Relaxed structures from a DFT study of interstitial Ru in GaSb (F-43m)

They can include metastable forms and reference structures, such as a clean host or a free molecule. Learned potentials proposed many of the starting structures, and made any amorphous part.

A periodic cell (Ga27RuSb27, charge -1, net moment 1 μB), relaxed in HSE06 with forces of up to 0.11 eV/Å left:
55
Lattice="9.157 0 -9.157 0 9.157 -9.157 9.157 9.157 0" pbc="T T T"
Sb 13.725 13.737 -16.996
Sb 10.633 10.713 -16.809
Sb 16.741 16.914 -16.821
Ga 12.18 9.207 -15.284
Ga 15.094 12.2 -15.281
Ga 9.189 6.352 -15.239
Sb 7.624 10.715 -13.789
Sb 10.642 13.822 -13.782
Sb 16.726 13.812 -13.801
Sb 13.685 16.826 -13.823
Sb 10.761 7.687 -13.671
Sb 13.684 10.68 -13.688
Ga 12.174 12.282 -12.261
Ga 18.259 12.262 -12.277
Ga 15.209 15.33 -12.256
Ga 15.187 9.118 -12.175
Ga 9.152 9.207 -12.247
Ga 12.283 6.168 -12.15
Sb 4.498 10.686 -10.77
Sb 10.66 4.608 -10.745
Sb 7.607 7.682 -10.733
Sb 10.753 10.679 -10.746
Sb 16.742 10.723 -10.745
Sb 7.409 13.741 -10.712
Sb 13.709 13.803 -10.726
Sb 10.602 16.822 -10.744
Sb 13.885 7.489 -10.562
Ga 9.146 12.207 -9.35
Ga 9.126 0.07 -9.197
Ga 9.136 6.135 -9.212
Ga 12.266 9.111 -9.242
Ga 6.052 9.202 -9.222
Ga 15.228 12.251 -9.206
Ga 12.179 15.329 -9.228
Ru 6.227 15.23 -9.042
Sb 7.596 4.625 -7.678
Sb 4.54 7.682 -7.671
Sb 10.659 7.679 -7.694
Sb 7.586 10.739 -7.698
Sb 13.683 10.729 -7.691
Sb 10.627 13.815 -7.713
Ga 7.632 13.864 -7.646
Ga 12.217 6.112 -6.232
Ga 9.102 9.188 -6.172
Ga 12.147 12.265 -6.178
Ga 6.067 0.088 -6.135
Ga 9.131 3.103 -6.14
Ga 6.059 6.135 -6.14
Sb 10.622 10.73 -4.653
Sb 4.525 4.607 -4.619
Sb 7.578 7.68 -4.618
Ga 6.049 3.024 -3.137
Ga 9.03 6.112 -3.054
Ga 12.13 9.161 -3.139
Ga 2.984 3.029 -0.057

A periodic cell (Ga27RuSb27, charge -2), relaxed in HSE06:
55
Lattice="9.157 0 -9.157 0 9.157 -9.157 9.157 9.157 0" pbc="T T T"
Sb 13.803 13.562 -16.97
Sb 10.614 10.753 -16.706
Sb 16.541 16.767 -16.584
Ga 12.328 15.088 -15.46
Ga 9.259 12.394 -15.083
Sb 13.809 10.518 -13.882
Sb 16.953 13.57 -13.879
Sb 10.681 7.617 -13.766
Sb 7.634 10.731 -13.744
Sb 13.663 16.474 -13.658
Sb 10.936 13.905 -13.601
Ga 12.314 12.043 -12.377
Ga 15.499 15.102 -12.37
Ga 9.15 9.16 -12.235
Ga 6.168 12.249 -12.162
Ga 12.096 18.162 -12.122
Ga 9.425 15.53 -11.905
Ru 11.848 15.72 -11.777
Sb 13.662 13.844 -11.01
Sb 4.591 10.605 -10.794
Sb 10.691 4.548 -10.699
Sb 7.654 7.571 -10.746
Sb 13.735 7.625 -10.695
Sb 10.728 10.678 -10.745
Sb 16.614 10.824 -10.688
Sb 7.738 13.832 -10.708
Sb 10.599 17.374 -10.114
Ga 3.025 12.053 -9.258
Ga 12.059 15.319 -9.335
Ga 9.159 6.079 -9.153
Ga 6.072 9.071 -9.227
Ga 12.215 9.168 -9.156
Ga 9.186 12.197 -9.207
Ga 15.076 12.434 -9.204
Ga 6.127 15.233 -9.195
Ga 8.683 0.256 -8.837
Sb 4.56 7.516 -7.717
Sb 7.701 10.559 -7.735
Sb 10.71 13.754 -7.7
Sb 7.639 4.564 -7.603
Sb 10.738 7.581 -7.645
Sb 13.73 10.725 -7.625
Ga 3.036 9.063 -6.233
Ga 6.174 12.09 -6.218
Ga 9.187 15.255 -6.185
Ga 6.157 6.156 -6.086
Ga 9.199 9.096 -6.091
Ga 12.186 12.229 -6.108
Ga 5.864 0.016 -5.856
Sb 4.623 4.576 -4.591
Sb 10.751 10.609 -4.573
Sb 7.751 7.566 -4.491
Ga 3.065 6.08 -3.08
Ga 6.154 9.101 -3.079
Ga 9.219 12.107 -3.051

A periodic cell (Ga27RuSb27, charge +4), relaxed in HSE06:
55
Lattice="9.157 0 -9.157 0 9.157 -9.157 9.157 9.157 0" pbc="T T T"
Sb 10.669 10.672 -16.802
Sb 13.757 13.697 -16.756
Sb 16.796 16.797 -16.794
Ga 9.156 6.154 -15.286
Ga 12.197 9.212 -15.274
Sb 16.759 13.693 -13.76
Sb 10.702 7.628 -13.736
Sb 7.628 10.685 -13.731
Sb 13.743 10.759 -13.736
Sb 10.712 13.706 -13.719
Ru 13.737 13.702 -13.725
Sb 13.731 16.785 -13.737
Ga 9.153 3.04 -12.187
Ga 12.211 6.115 -12.213
Ga 6.112 6.15 -12.197
Ga 9.132 9.147 -12.245
Ga 15.281 9.207 -12.189
Ga 12.112 12.177 -12.112
Sb 10.692 4.564 -10.691
Sb 7.648 7.609 -10.667
Sb 13.735 7.623 -10.703
Sb 4.583 10.683 -10.688
Sb 16.804 10.671 -10.665
Sb 7.626 13.718 -10.689
Sb 13.711 13.696 -10.704
Sb 10.676 16.797 -10.673
Sb 10.631 10.586 -10.638
Ga 9.158 0.007 -9.154
Ga 6.128 3.039 -9.158
Ga 12.189 3.041 -9.151
Ga 9.157 6.073 -9.159
Ga 3.026 6.155 -9.153
Ga 15.29 6.154 -9.155
Ga 6.07 9.145 -9.184
Ga 9.16 12.245 -9.161
Ga 12.243 9.151 -9.138
Sb 10.663 7.613 -7.658
Sb 7.686 10.581 -7.693
Sb 7.623 4.566 -7.623
Sb 4.578 7.629 -7.61
Sb 13.729 10.681 -7.625
Sb 10.684 13.717 -7.626
Ga 6.212 12.167 -6.208
Ga 6.133 0.021 -6.128
Ga 9.163 3.043 -6.126
Ga 3.061 3.07 -6.095
Ga 6.101 6.116 -6.102
Ga 12.196 6.161 -6.121
Ga 9.182 9.148 -6.076
Sb 4.577 4.574 -4.579
Sb 7.613 7.626 -4.581
Sb 10.685 10.681 -4.586
Ga 6.095 3.07 -3.063
Ga 3.025 0.022 -3.024
Ga 9.157 6.156 -3.023

A periodic cell (Ga27RuSb27, charge +3, net moment 5 μB), relaxed in HSE06 with forces of up to 0.11 eV/Å left:
55
Lattice="9.157 0 -9.157 0 9.157 -9.157 9.157 9.157 0" pbc="T T T"
Sb 10.669 10.69 -16.781
Sb 13.736 13.736 -16.815
Sb 16.786 16.805 -16.784
Ga 9.168 6.152 -15.28
Ga 12.187 9.189 -15.263
Sb 10.693 7.638 -13.729
Sb 7.618 10.691 -13.719
Sb 13.724 10.72 -13.724
Sb 10.63 13.738 -13.716
Ru 13.708 13.693 -13.742
Sb 16.83 13.737 -13.736
Sb 13.723 16.832 -13.727
Ga 9.166 3.05 -12.177
Ga 6.09 6.118 -12.208
Ga 12.21 6.123 -12.204
Ga 9.131 9.144 -12.235
Ga 15.266 9.188 -12.182
Ga 12.132 12.217 -12.121
Sb 10.688 4.584 -10.68
Sb 7.63 7.627 -10.66
Sb 13.733 7.637 -10.687
Sb 4.575 10.692 -10.676
Sb 16.78 10.695 -10.67
Sb 7.621 13.73 -10.672
Sb 10.663 16.806 -10.665
Sb 10.634 10.625 -10.643
Sb 13.709 13.737 -10.627
Ga 12.182 3.047 -9.157
Ga 9.142 6.085 -9.153
Ga 15.285 6.144 -9.16
Ga 6.056 9.145 -9.161
Ga 9.144 0.036 -9.147
Ga 6.114 3.053 -9.132
Ga 3.009 6.15 -9.128
Ga 12.239 9.153 -9.136
Ga 9.148 12.234 -9.145
Sb 7.649 10.626 -7.659
Sb 7.611 4.586 -7.609
Sb 4.561 7.636 -7.602
Sb 10.644 7.638 -7.649
Sb 13.72 10.693 -7.617
Sb 10.671 13.733 -7.62
Ga 6.179 12.217 -6.151
Ga 6.119 0.038 -6.117
Ga 9.135 3.048 -6.114
Ga 3.046 3.081 -6.091
Ga 6.087 6.123 -6.085
Ga 12.193 6.146 -6.096
Ga 9.156 9.153 -6.053
Sb 4.569 4.579 -4.566
Sb 7.603 7.637 -4.561
Sb 10.678 10.692 -4.575
Ga 3.019 0.037 -3.017
Ga 6.093 3.077 -3.045
Ga 9.13 6.146 -3.009

A periodic cell (Ga27RuSb27, charge +3, net moment 1 μB), relaxed in HSE06:
55
Lattice="9.157 0 -9.157 0 9.157 -9.157 9.157 9.157 0" pbc="T T T"
Sb 10.662 10.696 -16.787
Sb 13.755 13.706 -16.784
Sb 16.774 16.804 -16.792
Ga 9.132 6.159 -15.274
Ga 12.183 9.23 -15.245
Sb 16.731 13.693 -13.774
Sb 10.685 7.63 -13.728
Sb 7.619 10.69 -13.722
Sb 13.769 10.772 -13.738
Sb 10.681 13.744 -13.696
Sb 13.704 16.796 -13.721
Ru 13.727 13.767 -13.63
Ga 9.128 3.058 -12.187
Ga 6.089 6.147 -12.171
Ga 12.204 6.115 -12.206
Ga 9.124 9.145 -12.236
Ga 15.269 9.21 -12.17
Ga 12.12 12.207 -12.12
Sb 10.675 4.579 -10.691
Sb 7.633 7.605 -10.662
Sb 13.73 7.626 -10.691
Sb 10.646 10.598 -10.656
Sb 4.583 10.692 -10.682
Sb 16.785 10.696 -10.65
Sb 7.628 13.729 -10.683
Sb 10.651 16.829 -10.651
Sb 13.671 13.722 -10.645
Ga 12.181 3.05 -9.161
Ga 15.278 6.139 -9.158
Ga 6.069 9.148 -9.171
Ga 9.174 12.235 -9.175
Ga 9.135 0.029 -9.13
Ga 6.11 3.061 -9.135
Ga 9.153 6.077 -9.142
Ga 3.004 6.19 -9.12
Ga 12.235 9.147 -9.134
Sb 7.695 10.596 -7.701
Sb 7.611 4.589 -7.601
Sb 10.672 7.609 -7.637
Sb 4.569 7.656 -7.589
Sb 13.709 10.69 -7.613
Sb 10.665 13.732 -7.619
Ga 6.191 12.157 -6.227
Ga 6.117 0.02 -6.118
Ga 3.044 3.08 -6.089
Ga 9.156 3.062 -6.108
Ga 6.087 6.125 -6.081
Ga 12.206 6.127 -6.116
Ga 9.175 9.149 -6.076
Sb 4.569 4.582 -4.569
Sb 7.607 7.648 -4.569
Sb 10.667 10.699 -4.58
Ga 6.096 3.075 -3.053
Ga 3.007 0.036 -3.011
Ga 9.141 6.173 -3.006

A periodic cell (Ga27RuSb27), relaxed in HSE06 with forces of up to 0.12 eV/Å left:
55
Lattice="9.157 0 -9.157 0 9.157 -9.157 9.157 9.157 0" pbc="T T T"
Ga 12.211 12.287 -18.214
Ga 15.301 15.264 -18.216
Sb 10.711 10.681 -16.763
Sb 16.761 16.903 -16.764
Sb 13.833 13.682 -16.639
Ga 9.266 12.287 -15.257
Ga 18.206 15.259 -15.301
Ga 12.515 15.367 -14.962
Sb 16.631 13.686 -13.819
Sb 10.627 7.555 -13.748
Sb 13.743 10.477 -13.742
Sb 7.727 10.812 -13.696
Ru 13.735 13.508 -13.728
Sb 13.733 17.318 -13.735
Sb 10.837 13.695 -13.643
Ga 14.945 15.366 -12.511
Ga 12.19 6.079 -12.195
Ga 9.076 9.063 -12.231
Ga 12.184 11.951 -12.182
Ga 18.21 12.283 -12.207
Ga 9.262 15.266 -12.161
Sb 7.504 7.485 -10.806
Sb 13.643 13.682 -10.827
Sb 10.658 4.575 -10.66
Sb 10.638 10.512 -10.651
Sb 16.763 10.679 -10.704
Sb 10.711 16.904 -10.699
Sb 13.746 7.559 -10.639
Sb 4.62 10.809 -10.588
Sb 7.689 13.766 -10.626
Ga 15.263 12.283 -9.252
Ga 12.17 15.259 -9.252
Ga 9.158 0.052 -9.152
Ga 9.154 6.162 -9.16
Ga 6.084 9.066 -9.231
Ga 9.161 12.125 -9.162
Ga 12.23 9.069 -9.09
Sb 7.659 4.574 -7.652
Sb 4.567 7.556 -7.68
Sb 7.682 10.508 -7.681
Sb 13.693 10.808 -7.727
Sb 10.62 13.764 -7.686
Sb 10.804 7.487 -7.523
Ga 6.177 0.313 -6.176
Ga 3.017 3.128 -6.137
Ga 6.124 6.079 -6.12
Ga 3.015 9.042 -6.14
Ga 9.24 9.061 -6.089
Ga 6.148 11.951 -6.141
Sb 4.577 4.589 -4.58
Sb 7.688 7.556 -4.569
Sb 10.583 10.809 -4.619
Ga 2.976 0.313 -2.979
Ga 6.138 3.131 -3.02
Ga 6.147 9.044 -3.018

A periodic cell (Ga27RuSb27, charge +2), relaxed in DD-RSH-CAM:
55
Lattice="9.157 0 -9.157 0 9.157 -9.157 9.157 9.157 0" pbc="T T T"
Sb 16.686 16.809 -16.904
Sb 10.639 10.701 -16.821
Sb 13.658 13.792 -16.805
Ga 12.184 9.196 -15.303
Ga 9.188 6.349 -15.235
Ga 15.054 12.193 -15.181
Sb 7.609 10.699 -13.79
Sb 10.643 13.732 -13.787
Sb 16.728 13.816 -13.8
Sb 13.679 16.854 -13.791
Sb 10.775 7.688 -13.661
Sb 13.673 10.599 -13.641
Ga 18.277 12.253 -12.287
Ga 15.191 15.349 -12.253
Ga 9.13 9.193 -12.249
Ga 12.197 12.256 -12.234
Sb 10.794 10.595 -10.759
Sb 16.73 10.747 -10.751
Sb 7.628 13.79 -10.77
Sb 10.643 16.856 -10.753
Sb 10.616 4.63 -10.735
Sb 7.592 7.689 -10.729
Sb 4.527 10.766 -10.748
Sb 13.702 13.798 -10.724
Sb 13.878 7.444 -10.56
Ga 9.251 12.183 -9.376
Ga 18.271 9.225 -9.255
Ga 12.135 3.099 -9.226
Ga 9.092 6.14 -9.207
Ga 12.277 9.08 -9.176
Ga 6.026 9.217 -9.247
Ga 15.218 12.26 -9.21
Ga 12.173 15.348 -9.235
Ru 6.189 15.09 -9.082
Sb 7.585 4.614 -7.686
Sb 4.544 7.688 -7.681
Sb 10.597 7.691 -7.697
Sb 13.677 10.746 -7.698
Sb 7.555 10.793 -7.719
Sb 10.626 13.812 -7.699
Ga 7.643 13.739 -7.641
Ga 9.1 3.082 -6.172
Ga 6.064 6.139 -6.178
Ga 15.18 9.224 -6.163
Ga 9.1 9.263 -6.17
Ga 12.105 6.219 -6.125
Ga 12.142 12.252 -6.149
Sb 4.536 4.629 -4.652
Sb 7.577 7.689 -4.674
Sb 10.637 10.731 -4.635
Ga 9.149 6.218 -3.165
Ga 6.053 3.098 -3.139
Ga 12.172 9.23 -3.105
Ga 3.106 6.108 -3.008
Ga 6.096 9.084 -2.999

A periodic cell (Ga27RuSb27, charge +1, net moment 1 μB), relaxed in DD-RSH-CAM:
55
Lattice="9.157 0 -9.157 0 9.157 -9.157 9.157 9.157 0" pbc="T T T"
Sb 13.667 13.743 -16.899
Sb 16.711 16.875 -16.864
Sb 10.642 10.711 -16.809
Ga 12.185 9.201 -15.29
Ga 9.195 6.395 -15.227
Ga 15.05 12.192 -15.222
Sb 7.625 10.709 -13.789
Sb 10.649 13.772 -13.782
Sb 16.726 13.819 -13.819
Sb 13.681 16.851 -13.821
Sb 10.797 7.685 -13.636
Sb 13.682 10.62 -13.645
Ga 18.272 12.26 -12.294
Ga 15.191 15.352 -12.267
Ga 15.25 9.099 -12.154
Ga 9.142 9.197 -12.246
Ga 12.193 12.267 -12.243
Ga 12.292 6.122 -12.138
Sb 10.796 10.615 -10.755
Sb 4.507 10.72 -10.766
Sb 7.529 13.727 -10.768
Sb 10.631 4.62 -10.741
Sb 7.596 7.684 -10.733
Sb 16.746 10.75 -10.743
Sb 13.703 13.806 -10.724
Sb 10.604 16.847 -10.748
Sb 13.887 7.481 -10.55
Ga 9.212 12.178 -9.388
Ga 12.126 3.052 -9.232
Ga 9.107 6.137 -9.211
Ga 12.28 9.095 -9.179
Ga 6.032 9.211 -9.239
Ga 18.279 9.24 -9.209
Ga 15.22 12.262 -9.209
Ga 12.157 15.351 -9.236
Ru 6.208 15.13 -9.074
Sb 7.589 4.62 -7.682
Sb 4.538 7.682 -7.677
Sb 10.617 7.684 -7.694
Sb 7.562 10.785 -7.715
Sb 13.683 10.751 -7.683
Sb 10.604 13.814 -7.705
Ga 7.651 13.806 -7.637
Ga 9.118 3.099 -6.157
Ga 6.058 6.135 -6.164
Ga 12.159 6.171 -6.18
Ga 9.096 9.239 -6.174
Ga 12.131 12.259 -6.157
Ga 6.061 0.089 -6.147
Sb 7.578 7.681 -4.655
Sb 4.529 4.616 -4.641
Sb 10.629 10.725 -4.642
Ga 6.042 3.043 -3.155
Ga 9.089 6.164 -3.114
Ga 12.147 9.184 -3.121

A periodic cell (Ga27RuSb27, net moment 2 μB), relaxed in DD-RSH-CAM with forces of up to 0.14 eV/Å left:
55
Lattice="9.157 0 -9.157 0 9.157 -9.157 9.157 9.157 0" pbc="T T T"
Ga 15.269 15.263 -18.306
Sb 10.684 10.686 -16.789
Sb 13.74 13.731 -16.794
Sb 16.792 16.794 -16.789
Ga 9.163 12.203 -15.263
Ga 18.305 15.261 -15.265
Ga 15.266 18.309 -15.268
Sb 10.686 7.628 -13.746
Sb 7.631 10.682 -13.741
Sb 13.749 10.666 -13.745
Sb 10.661 13.748 -13.728
Sb 16.793 13.73 -13.736
Ru 13.703 13.764 -13.694
Sb 13.733 16.809 -13.734
Ga 6.103 6.109 -12.198
Ga 9.155 9.146 -12.224
Ga 6.109 12.209 -12.211
Ga 12.197 12.204 -12.193
Sb 10.69 4.576 -10.69
Sb 7.636 7.626 -10.684
Sb 13.746 7.627 -10.685
Sb 4.579 10.687 -10.688
Sb 10.684 10.666 -10.69
Sb 16.792 10.685 -10.681
Sb 7.63 13.737 -10.68
Sb 13.729 13.745 -10.652
Sb 10.681 16.798 -10.677
Ga 9.157 0.005 -9.152
Ga 9.157 6.088 -9.16
Ga 6.095 9.146 -9.165
Ga 12.22 9.148 -9.161
Ga 3.051 12.203 -9.159
Ga 9.167 12.205 -9.169
Ga 15.265 12.201 -9.158
Ga 3.034 6.113 -9.148
Sb 7.649 10.661 -7.655
Sb 7.63 4.573 -7.629
Sb 4.576 7.63 -7.63
Sb 10.678 7.628 -7.642
Sb 13.736 10.681 -7.633
Sb 10.676 13.732 -7.628
Ga 3.055 3.051 -6.108
Ga 6.107 6.103 -6.104
Ga 12.197 6.114 -6.109
Ga 9.163 9.148 -6.1
Ga 3.05 9.16 -6.111
Ga 6.132 12.178 -6.13
Sb 4.58 4.578 -4.58
Sb 7.631 7.632 -4.576
Sb 10.685 10.685 -4.582
Ga 3.057 6.105 -3.056
Ga 9.159 12.201 -3.051
Ga 3.046 0.001 -3.047
Ga 9.154 6.116 -3.036
Ga 6.114 9.159 -3.047

A periodic cell (Ga27RuSb27, charge -1, net moment 1 μB), relaxed in DD-RSH-CAM:
55
Lattice="9.157 0 -9.157 0 9.157 -9.157 9.157 9.157 0" pbc="T T T"
Sb 13.728 13.744 -16.995
Sb 10.63 10.711 -16.81
Sb 16.737 16.907 -16.826
Ga 12.181 9.208 -15.284
Ga 15.086 12.196 -15.279
Ga 9.191 6.356 -15.237
Sb 7.625 10.715 -13.789
Sb 10.64 13.827 -13.78
Sb 16.723 13.813 -13.808
Sb 13.685 16.823 -13.827
Sb 10.767 7.686 -13.665
Sb 13.684 10.675 -13.68
Ga 12.174 12.287 -12.263
Ga 18.257 12.264 -12.281
Ga 15.209 15.331 -12.256
Ga 15.184 9.112 -12.17
Ga 9.152 9.207 -12.246
Ga 12.289 6.168 -12.144
Sb 4.496 10.685 -10.771
Sb 10.66 4.608 -10.746
Sb 7.608 7.683 -10.731
Sb 10.762 10.675 -10.749
Sb 16.742 10.723 -10.75
Sb 7.407 13.752 -10.709
Sb 13.711 13.803 -10.725
Sb 10.601 16.82 -10.745
Sb 13.895 7.48 -10.555
Ga 9.148 12.207 -9.359
Ga 9.139 6.135 -9.212
Ga 12.272 9.103 -9.245
Ga 6.053 9.205 -9.221
Ga 18.28 9.224 -9.198
Ga 15.229 12.249 -9.206
Ga 12.18 15.33 -9.227
Ru 6.227 15.233 -9.04
Sb 7.595 4.626 -7.678
Sb 4.541 7.683 -7.67
Sb 10.66 7.681 -7.693
Sb 7.588 10.746 -7.699
Sb 13.679 10.73 -7.691
Sb 10.621 13.816 -7.716
Ga 7.631 13.861 -7.646
Ga 12.216 6.108 -6.234
Ga 9.1 9.188 -6.174
Ga 12.143 12.268 -6.18
Ga 6.067 0.087 -6.138
Ga 9.131 3.107 -6.14
Ga 6.059 6.136 -6.139
Sb 10.622 10.73 -4.654
Sb 4.524 4.607 -4.619
Sb 7.578 7.682 -4.617
Ga 6.049 3.026 -3.134
Ga 9.027 6.11 -3.052
Ga 12.13 9.158 -3.141
Ga 2.985 3.031 -0.053

A periodic cell (Ga27RuSb27, charge -2), relaxed in DD-RSH-CAM:
55
Lattice="9.157 0 -9.157 0 9.157 -9.157 9.157 9.157 0" pbc="T T T"
Sb 13.801 13.554 -16.979
Sb 10.606 10.756 -16.703
Sb 16.526 16.767 -16.572
Ga 12.328 15.083 -15.462
Ga 9.267 12.404 -15.074
Sb 13.808 10.512 -13.887
Sb 16.963 13.563 -13.883
Sb 10.68 7.62 -13.765
Sb 7.637 10.734 -13.753
Sb 13.658 16.473 -13.652
Sb 10.928 13.919 -13.589
Ga 12.313 12.044 -12.382
Ga 15.505 15.1 -12.373
Ga 9.147 9.164 -12.235
Ga 6.175 12.25 -12.164
Ga 12.097 18.157 -12.128
Ga 9.434 15.541 -11.894
Ru 11.853 15.723 -11.775
Sb 13.658 13.849 -11.01
Sb 4.594 10.603 -10.806
Sb 10.691 4.55 -10.696
Sb 7.651 7.573 -10.744
Sb 13.735 7.627 -10.694
Sb 10.728 10.682 -10.746
Sb 16.604 10.831 -10.686
Sb 7.745 13.838 -10.716
Sb 10.607 17.381 -10.108
Ga 3.019 12.041 -9.265
Ga 12.06 15.313 -9.34
Ga 6.066 9.07 -9.227
Ga 12.214 9.171 -9.155
Ga 9.182 12.198 -9.208
Ga 15.069 12.445 -9.205
Ga 6.13 15.233 -9.197
Ga 9.155 6.08 -9.149
Ga 8.673 0.256 -8.833
Sb 4.56 7.505 -7.719
Sb 7.7 10.555 -7.738
Sb 10.712 13.752 -7.702
Sb 7.641 4.555 -7.6
Sb 10.738 7.581 -7.641
Sb 13.738 10.726 -7.628
Ga 3.033 9.06 -6.242
Ga 6.174 12.089 -6.219
Ga 9.189 15.259 -6.19
Ga 6.162 6.154 -6.086
Ga 9.196 9.095 -6.089
Ga 12.19 12.229 -6.11
Ga 5.853 0.021 -5.845
Sb 4.626 4.574 -4.592
Sb 10.756 10.608 -4.577
Sb 7.758 7.556 -4.486
Ga 3.066 6.08 -3.081
Ga 6.158 9.099 -3.079
Ga 9.224 12.1 -3.046

A periodic cell (Ga27RuSb27, charge +4), relaxed in DD-RSH-CAM with forces of up to 0.10 eV/Å left:
55
Lattice="9.157 0 -9.157 0 9.157 -9.157 9.157 9.157 0" pbc="T T T"
Sb 10.67 10.672 -16.8
Sb 13.756 13.7 -16.75
Sb 16.795 16.793 -16.793
Ga 9.154 6.15 -15.281
Ga 12.201 9.215 -15.269
Sb 16.753 13.696 -13.759
Sb 10.703 7.628 -13.739
Sb 7.628 10.686 -13.732
Sb 13.743 10.765 -13.736
Sb 10.718 13.708 -13.72
Ru 13.737 13.706 -13.726
Sb 13.731 16.779 -13.737
Ga 9.151 3.043 -12.19
Ga 12.211 6.117 -12.214
Ga 6.12 6.153 -12.19
Ga 9.132 9.146 -12.246
Ga 15.277 9.21 -12.194
Ga 12.109 12.168 -12.109
Sb 10.694 4.562 -10.693
Sb 7.654 7.613 -10.662
Sb 13.738 7.623 -10.703
Sb 4.582 10.684 -10.688
Sb 16.803 10.671 -10.667
Sb 7.627 13.721 -10.688
Sb 13.712 13.699 -10.71
Sb 10.677 16.794 -10.674
Sb 10.627 10.582 -10.634
Ga 9.158 0.007 -9.155
Ga 6.125 3.042 -9.16
Ga 9.157 6.071 -9.159
Ga 15.286 6.149 -9.153
Ga 3.03 6.151 -9.155
Ga 6.068 9.144 -9.184
Ga 9.16 12.243 -9.162
Ga 12.192 3.044 -9.148
Ga 12.245 9.151 -9.138
Sb 10.658 7.617 -7.663
Sb 7.69 10.577 -7.697
Sb 7.622 4.565 -7.621
Sb 4.575 7.629 -7.609
Sb 13.73 10.681 -7.625
Sb 10.683 13.72 -7.627
Ga 6.215 12.158 -6.212
Ga 6.131 0.019 -6.126
Ga 9.166 3.047 -6.123
Ga 3.06 3.072 -6.097
Ga 6.101 6.118 -6.101
Ga 12.189 6.164 -6.128
Ga 9.181 9.147 -6.075
Sb 4.577 4.572 -4.579
Sb 7.613 7.626 -4.578
Sb 10.686 10.682 -4.584
Ga 6.096 3.072 -3.061
Ga 3.027 0.02 -3.026
Ga 9.159 6.152 -3.027

A periodic cell (Ga27RuSb27, charge +3, net moment 5 μB), relaxed in DD-RSH-CAM with forces of up to 0.16 eV/Å left:
55
Lattice="9.157 0 -9.157 0 9.157 -9.157 9.157 9.157 0" pbc="T T T"
Sb 10.669 10.69 -16.781
Sb 13.734 13.736 -16.815
Sb 16.785 16.805 -16.784
Ga 9.167 6.15 -15.281
Ga 12.188 9.19 -15.262
Sb 10.694 7.637 -13.729
Sb 7.617 10.693 -13.718
Sb 13.724 10.722 -13.724
Sb 10.63 13.739 -13.719
Ru 13.708 13.696 -13.742
Sb 16.829 13.738 -13.733
Sb 13.724 16.836 -13.726
Ga 9.167 3.049 -12.177
Ga 6.097 6.127 -12.2
Ga 12.211 6.122 -12.205
Ga 9.13 9.145 -12.237
Ga 15.264 9.189 -12.183
Ga 12.124 12.206 -12.114
Sb 10.689 4.585 -10.682
Sb 7.635 7.632 -10.654
Sb 13.733 7.636 -10.687
Sb 4.576 10.694 -10.677
Sb 16.78 10.696 -10.67
Sb 7.621 13.729 -10.672
Sb 10.664 16.806 -10.665
Sb 10.629 10.619 -10.639
Sb 13.712 13.738 -10.628
Ga 12.182 3.046 -9.157
Ga 9.142 6.082 -9.153
Ga 15.285 6.142 -9.159
Ga 6.054 9.146 -9.161
Ga 9.143 0.035 -9.147
Ga 6.114 3.052 -9.132
Ga 3.009 6.149 -9.129
Ga 12.241 9.153 -9.135
Ga 9.148 12.231 -9.144
Sb 10.639 7.643 -7.654
Sb 7.653 10.62 -7.664
Sb 7.61 4.587 -7.608
Sb 4.561 7.635 -7.601
Sb 13.72 10.695 -7.616
Sb 10.671 13.732 -7.62
Ga 6.186 12.207 -6.159
Ga 6.118 0.038 -6.118
Ga 9.135 3.047 -6.114
Ga 3.046 3.081 -6.092
Ga 6.086 6.122 -6.084
Ga 12.186 6.154 -6.104
Ga 9.157 9.154 -6.051
Sb 4.568 4.579 -4.566
Sb 7.603 7.636 -4.561
Sb 10.68 10.694 -4.575
Ga 3.019 0.038 -3.017
Ga 6.093 3.078 -3.045
Ga 9.131 6.144 -3.009

A periodic cell (Ga27RuSb27, charge +3, net moment 1 μB), relaxed in DD-RSH-CAM with forces of up to 0.15 eV/Å left:
55
Lattice="9.157 0 -9.157 0 9.157 -9.157 9.157 9.157 0" pbc="T T T"
Sb 13.743 13.722 -16.875
Sb 10.668 10.697 -16.795
Sb 16.769 16.795 -16.8
Ga 9.114 6.152 -15.26
Ga 15.261 18.307 -15.257
Ga 12.187 9.24 -15.239
Ga 9.176 12.223 -15.248
Sb 16.718 13.71 -13.765
Sb 10.68 7.631 -13.737
Sb 7.617 10.68 -13.736
Sb 13.742 10.772 -13.728
Sb 10.711 13.742 -13.704
Sb 13.71 16.76 -13.723
Ru 13.726 13.746 -13.648
Ga 12.2 6.127 -12.207
Ga 9.13 9.159 -12.235
Ga 15.263 9.231 -12.192
Ga 18.264 12.223 -12.202
Ga 6.075 6.127 -12.13
Ga 12.153 12.235 -12.07
Sb 10.66 4.573 -10.707
Sb 7.637 7.612 -10.663
Sb 13.734 7.643 -10.708
Sb 4.58 10.673 -10.702
Sb 7.644 13.731 -10.704
Sb 10.643 10.613 -10.648
Sb 16.778 10.699 -10.645
Sb 13.708 13.745 -10.563
Sb 10.667 16.807 -10.648
Ga 6.068 9.151 -9.17
Ga 9.159 12.243 -9.158
Ga 9.141 0.028 -9.137
Ga 6.109 3.054 -9.094
Ga 9.151 6.084 -9.146
Ga 3.01 6.17 -9.092
Ga 12.23 9.155 -9.135
Sb 7.67 10.605 -7.677
Sb 7.627 4.582 -7.584
Sb 10.668 7.612 -7.638
Sb 4.559 7.661 -7.579
Sb 13.712 10.67 -7.592
Sb 10.652 13.734 -7.597
Ga 12.225 6.112 -6.165
Ga 6.15 12.196 -6.241
Ga 3.038 3.079 -6.084
Ga 6.09 6.136 -6.082
Ga 9.173 9.158 -6.073
Sb 4.568 4.581 -4.569
Sb 7.611 7.646 -4.562
Sb 10.669 10.689 -4.565
Ga 6.101 3.075 -3.056
Ga 9.169 6.162 -3.032
Ga 12.177 9.164 -3.03
Ga 3.024 3.047 -0.041
Ga 6.123 6.141 -0.04
